First-principles data

Task: estimate the LAK result for the (100) surface plane of barium disulfide (BaS2) (Cmmm) (8.6 Å thin film).
Answer: IP 3.6 eV

Task: estimate the DFT-PBEsol result for the (11-20) surface plane of cadmium silicon phosphide (CdSiP2) (R3m) (3.9 Å thin film).
Answer: IP 5.7 eV

Q: What does DFT-PBEsol give for the (001) surface plane of strontium zinc oxide (SrZnO2) (Pnma) (16.9 Å thin film)?
A: The IP is 5.3 eV.

Q: What does DFT (LDA) give for a sheet of SnGeSSe (P2_1/m) (1L)?
A: The IP is 5.0 eV.

Task: estimate the DFT (LDA) result for an AgInAsI(11-20) slab (R3m) (6.5 Å thin film).
Answer: IP 5.5 eV

Q: What does DFT (LDA) give for a GaAlPSb(11-20) slab (R3m) (6.2 Å thin film)?
A: The IP is 5.3 eV.

Task: estimate the DFT (LDA) result for the (11-20) surface of Si2CGe (P3m1) (8.6 Å film).
Answer: IP 4.8 eV

Q: What does HSE06@PBE give for a sheet of indium monoselenide (InSe) (R3m) (N = 2 layers)?
A: The IP is 6.0 eV.

Q: What does DFT (LDA) give for the (100) surface plane of rutile (titanium dioxide) (4.6 Å thin film)?
A: The IP is 8.2 eV.
Experimentally, TiO2 (P42/mnm) has an ionisation energy of 7.67 eV (single crystal, (110) face, UPS work function plus XPS valence-band edge).

Task: estimate the DFT (r2SCAN) result for a Zn3SO2(110) slab (Cmc2_1) (10.2 Å thin film).
Answer: IP 6.6 eV

Task: estimate the DFT-PBEsol result for the (11-20) surface of GaAlN2 (P3m1) (6.3 Å film).
Answer: IP 5.9 eV

Q: What does r2SCAN+rVV10 give for a sheet of HfPtS4 (P2/m) (1 layer) (remark: doubtful: the cell's symmetry or starting geometry may have kept it from a lower structure)?
A: The IP is 6.3 eV.

Task: estimate the DFT-PBEsol result for the (11-20) surface of ScInAlN3 (P3m1) (9.4 Å film).
Answer: IP 4.2 eV

Q: What does hybrid DFT (HSE06) give for a sheet of O1-nickel dioxide (1L)?
A: The IP is 9.8 eV.

Q: What does PBEsol+D3(BJ) give for a (001) film of rubidium fluoride (RbF) (roughly 11 angstroms thick)?
A: The IP is 5.4 eV.

Task: estimate the LAK result for an Al5As2Sb3(100) slab (I-4m2) (8.5 Å thin film).
Answer: IP 5.1 eV

Q: What does DFT (r2SCAN) give for the (100) surface of TiSiO4 (Cmmm) (12.6 Å film)?
A: The IP is 8.0 eV.

Task: estimate the DFT-PBE result for the (110) surface plane of magnesium oxide (MgO) (7.5 Å thin film).
Answer: IP 4.6 eV
When MgO (Fm-3m) is measured, the ionisation energy is 6.7 eV (MIES).

Q: What does rev-vdW-DF2 give for a sheet of 2H-WSSe (P6_3mc) (1L) (remark: doubtful)?
A: The IP is 5.3 eV.

Task: estimate the DFT-PBEsol result for a sheet of Bi2Se2Te.
Answer: IP 5.9 eV

Task: estimate the DFT-PBE result for a GeSiO4(010) slab (P2_12_12) (4.7 Å thin film).
Answer: IP 7.7 eV

Q: What does DFT (r2SCAN) give for the (110) surface plane of aluminum tantalate (AlTaO4) (I4_1md) (6.9 Å thin film)?
A: The IP is 8.3 eV.

Task: estimate the HSE06@PBE result for a neutral Se-site vacancy (V_Se) (site 2 of 3) in a sheet of Al5Ga3Te4Se4 (32-atom host supercell) (remark: doubtful).
Answer: IP 5.4 eV

Task: estimate the DFT-PBEsol result for the (001) surface of SnOS (P213) (8.6 Å film).
Answer: IP 6.0 eV